Computed values

* magnesium zinc oxide MgZnO₂ (No. 166): MACE-MPA-0 (machine-learned potential) volume 10 Å³/atom
* NaNCO (No. 160), +2.4% uniaxial deformation along [0001]: r2SCAN lowest optical phonon at the zone centre (negative if imaginary) 117.2 cm⁻¹, mean electronic relative permittivity 2.133, long-wavelength refractive index (mean over directions) 1.460, birefringence (extraordinary less ordinary index) 0.239; vs experimental value: unstrained NaNCO (F5_1 type, R3m): refractive index 1.389 (at 589 nm, in the basal plane)
* strontium titanate (SrTiO₃) (No. 74), -1.6% equibiaxial strain in (001): PBE calculated band gap 1.9 eV; vs experimental value: unstrained SrTiO3 (Pm-3m): band gap 3.2 eV (298 K)
* tin dioxide (SnO₂) (No. 92), pressure: 6 GPa: PET-OMAD-S (machine-learned potential) volume 12 Å³/atom; vs experimental value: SnO2 (P42/mnm) at ambient pressure: volume 11.92 Å³/atom (diffraction)
* intermetallic CoNiCu (No. 5), -1.5% equibiaxial strain in (010): MACE-MPA-0 (machine-learned potential) energy relative to the unstrained cell 5.584 meV/atom, mean in-plane stress, positive in tension -5.383 GPa
* Mg₂Zn₂Se₃Te (No. 8): PBE hole mass (harmonic mean over directions) 0.334 m_e
* WMoS2Se2 (P-6m2): LDA mean electron mass 0.49 m_e
* Si2CN (R-3m): optB88-vdW density of states within about 0.2 eV of the Fermi level 0.151 states/eV per atom, mean Fermi velocity 11.16 10⁵ m/s